Simulation summary

compound & space group & system & theory & remark & result & experiment \\
\hline
C54 TiSi$_{2}$ & No. 70 & (001)-plane biaxial strain: +2% & PBEsol & - & longest center-to-vertex distance in the Ti coordination polyhedron 2.798 Å; strain perpendicular to the (001) plane -0.609 % & - \\
ordered Na$_{0.5}$Li$_{0.5}$NbO$_{3}$ & No. 146 & (11-20)-plane biaxial strain: -0.8% & PET-OMAD-S+D3(BJ) (machine-learned potential) & - & mean atomic volume 11 Å³/atom & - \\
ScCu$_{2}$AlO$_{4}$ & No. 164 & - & PBEsol & - & lowest optical-branch frequency at the BZ center (negative for an imaginary mode) 57.06 1/cm; average ε$_{∞}$ 5.899; polarization-averaged long-wavelength refractive index 2.429; optical birefringence (extraordinary minus ordinary) -0.246 & - \\
ZrCoP & F-43m & - & PBE & - & E$_{f}$ -1.0 eV atom⁻¹ & - \\
Ba$_{3}$Al$_{2}$HfO$_{8}$ & No. 8 & - & PBEsol & - & Hf-site bond length averaged over the 5 nearest neighbours 2.223 Å & - \\
MgHgCu & No. 74 & - & LDA & - & E$_{f}$ -0.1 eV atom⁻¹ & - \\
sulvanite-type Cu$_{3}$NbS$_{4}$ & - & - & PBEsol & - & mean atomic volume 20 Å³/atom & volume = 20.80 Å³/atom (294 K, diffraction) \\
Cu$_{2}$CdTiS$_{4}$ & No. 121 & (110)-plane biaxial strain: -2.25% & PBEsol & - & mean atomic volume 19 Å³/atom & - \\
Fe$_{3}$GaN & No. 221 & - & WC & - & E$_{f}$ -0.2 eV atom⁻¹ & - \\
TaRuO$_{4}$ & No. 65 & - & PBE & - & K$_{0}$ 229 GPa & - \\
ScB$_{3}$O$_{6}$ & No. 5 & - & PBE & - & mean atomic volume 12 Å³/atom & - \\
LiGaMo2O8 & P-1 & - & r2SCAN & doubtful & electron effective mass m* 4.70 m₀ & - \\
GaAlSb2 & Pmn21 & - & PBEsol+D3 & - & mean atomic volume 28 Å³/atom & - \\
TaWMoP$_{3}$ & No. 38 & - & PET-OMat-S (machine-learned potential) & without LO-TO splitting & ω$_{max}$(Γ) 424 1/cm & - \\
BaSb$_{2}$ & No. 11 & ε_[010] = -1.5%, uniaxial & PBE & - & a-axis length 5.274 Å; unit cell dimension b 4.393 Å; length of lattice vector c 9.551 Å; mass density 5.826 g/cm^3; average nearest-neighbor distance 3.148 Å; minimum distance from Ba to its nearest neighbors 3.570 Å & - \\
In$_{2}$Ga$_{4}$As$_{5}$Sb & No. 156 & ε_[11-20] = +2%, uniaxial & r2SCAN & - & a-axis length 4.163 Å; length of lattice vector c 20.48 Å; mass density 5.359 g/cm^3; average nearest-neighbor distance 2.522 Å; minimum distance from In to its nearest neighbors 2.600 Å; longest center-to-vertex distance in the In coordination polyhedron 2.726 Å & - \\
ScIn2AlO6 & R3 & -1% uniaxial strain along [0001] & PBEsol & - & mean atomic volume 11 Å³/atom & - \\
CaSi2 & P4332 & on the lattice of SrSi2 & PET-OMat-S (machine-learned potential) & - & aggregate compressional wave velocity V$_{P}$ 5.246 km/s; transverse sound velocity v$_{t}$ of the polycrystalline aggregate 2.544 km/s; Debye temperature from elastic wave velocities 297.1 K & - \\
YSc$_{3}$GaN$_{5}$ & No. 160 & - & WC & - & calculated E$_{gap}$ 0.3 eV & - \\
Hf2CN & P4/mmm & +3% biaxial strain in the (100) plane, other dimensions held & r2SCAN & - & density of electronic states g(E) within roughly 0.2 eV on either side of the Fermi level 0.224 states/eV per atom; average Fermi velocity 9.085 10⁵ m/s & - \\
HfNi$_{6}$Ge$_{3}$Si$_{3}$ & No. 187 & - & LDA & - & density of electronic states g(E) within roughly 0.4 eV on either side of the Fermi level 0.553 states/eV per atom & - \\
ordered Zr$_{0.75}$Hf$_{0.25}$O$_{2}$ & No. 115 & (001)-plane biaxial strain: +2% & HSE06@PBE & - & calculated minimum direct energy gap 5.858 eV & - \\
SiO$_{2}$ & No. 1 & (001)-plane biaxial strain: -2.4% & PET-MAD-S 1.6 (machine-learned potential) & - & mean atomic volume 16 Å³/atom & unstrained SiO2 (P1): volume = 14.74 Å³/atom (diffraction) \\
Cs2Cd3N2S & P6/mmm & - & mBJ & - & calculated E$_{gap}$ 1.0 eV & - \\
Ba3HfTi2O9 & P4/mmm & - & PBEsol & - & calculated E$_{gap}$ 1.7 eV & - \\
WMoSe4 & - & sheet & PBE & - & conduction band minimum below the vacuum level 3.6 eV & - \\
TiMo$_{2}$SnS$_{8}$ & No. 12 & ε_[100] = +1.5%, uniaxial & GFN1-xTB (tight binding) & doubtful: it relaxed to a cell whose proportions differ from the given one's by over 8% & density of electronic states g(E) within roughly 0.4 eV on either side of the Fermi level 0.686 states/eV per atom; elastic strain energy 0.932 meV per atom; applied uniaxial stress (σ > 0 for tension) 0.751 GPa & - \\
ordered Hf$_{0.5}$Zr$_{0.5}$O$_{2}$ & No. 166 & at the lattice parameters of HfTiO$_{4}$ & r2SCAN & - & average nearest-neighbor distance 2.118 Å; Zr-site bond length averaged over the 8 nearest neighbours 2.139 Å & - \\
Na$_{3}$Ba$_{3}$BiP$_{2}$ & No. 174 & sheared by +1.8% between the [0001] and [11-20] axes & PBEsol & - & electron effective mass m* 0.21 m₀ & - \\
V$_{8}$CN & No. 123 & - & MACE-MPA-0 (machine-learned potential) & - & E$_{f}$ -0.3 eV atom⁻¹ & - \\
YGaSn & No. 189 & - & PBEsol & - & density of electronic states g(E) within roughly 0.2 eV on either side of the Fermi level 0.399 states/eV per atom & - \\
ZrGeSi$_{2}$O$_{8}$ & No. 12 & under an applied pressure of 8 GPa & GW (G0W0 from PBE) & - & calculated minimum direct energy gap 5.115 eV & - \\